Calculated properties

Compound  Symmetry  Case  Theory  Remark  Result  lab value
ThOS  P4/nmm  at the r2SCAN geometry  CAM-B3LYP  -  calculated band gap 4.96 eV  band gap 2.22 eV (single crystal, single-crystal optical absorption)
alpha-GeSe  Pnma  -  HSE06  -  lattice constant a 11.082 Å; lattice constant b 3.804 Å; lattice constant c 4.559 Å  a = 10.828, b = 3.834, c = 4.382 Å (orthorhombic Pnma, 300 K, Pnma setting, powder XRD, on the paper's own axes)
bixbyite In2O3  Ia-3  -  HSE06+D3  -  electronic permittivity 3.98  electronic permittivity 4.5
Zn₂MoO₄(SeO₃)  P2₁  -  rVV10  -  formation energy -1.61 eV per atom  -
RbY(TeO₃)₂  Pnma  -  LDA  -  volume 16.3 Å³ per atom  volume 17.90 Å³/atom (298 K, diffraction)
zircon-type ScPO₄  -  -  revTPSS  without LO-TO splitting  highest zone-center phonon frequency 1060 cm⁻¹  -
1T-SnSe₂  -  -  B3LYP  it relaxed far from the starting structure  volume 47.9 Å³ per atom  volume 25.74 Å³/atom (diffraction)
Na₂In₂SiS₆  Cc  at the r2SCAN geometry  DD-RSH-CAM with spin-orbit coupling  -  calculated band gap 4.45 eV  band gap 3.27 eV (monoclinic)
IrSe2  Pnma  -  MS2  -  calculated band gap 0.33 eV  optical gap 1.0 eV (298 K, approximate)
CsTmCdTe₃  Cmcm  -  r²SCAN+D3  4f levels left out  calculated least direct gap 1.93 eV  band gap 2.01 eV (orthorhombic)
MnPS₃  C2/m  -  r²SCAN+D3  D3 may have made this false  formation energy -0.69 eV per atom  -
ThOSe  P4/nmm  -  revPBE  -  lattice constant a 4.054 Å; lattice constant c 7.156 Å  a = 4.038, c = 7.019 Å (PbFCl type, X-ray diffraction)
B2 YMg  -  -  PBE+D3  -  formation energy -0.11 eV per atom  formation enthalpy -25.2 kJ/mol (powder)
chalcopyrite MnGeAs₂  -  at the r2SCAN geometry  r²SCAN0  -  calculated band gap 2.46 eV  -
T′-Nd₂CuO₄  I4/mmm  -  r²SCAN+D3  with HSE06's ε∞  highest phonon at Γ with LO-TO splitting 629 cm⁻¹  -
orthorhombic CuGeO₃  Pmma  -  r²SCAN0  -  volume 12.0 Å³ per atom  volume 11.98 Å³/atom (diffraction)
hP12-WB2  P63/mmc  -  vdW-DF2  -  formation energy -0.17 eV per atom  -
BaV₂O₆·H₂O  P2₁2₁2₁  -  vdW-DF2  -  volume 14.6 Å³ per atom  -
CoTiO₃  R3̄  -  r²SCAN0  -  lattice constant a 5.042 Å; lattice constant c 13.828 Å  a = 5.066, c = 13.918 Å (ilmenite type, 298 K, X-ray diffraction)
half-Heusler MnNiSb  F-43m  -  r²SCANh  -  formation energy -0.43 eV per atom  -
monoclinic MoO₂  P2₁/c  -  r²SCAN+D3  -  formation energy -2.12 eV per atom  formation enthalpy -585.2 kJ/mol
CoP₂  P2₁/c  -  vdW-DF2  -  formation energy -0.35 eV per atom  -
pyrite-type MnSe₂  -  -  BLYP  -  calculated least direct gap 0.50 eV  -
scheelite-type BaWO₄  I4₁/a  -  revPBE+D3  -  highest phonon at Γ with LO-TO splitting 909 cm⁻¹  -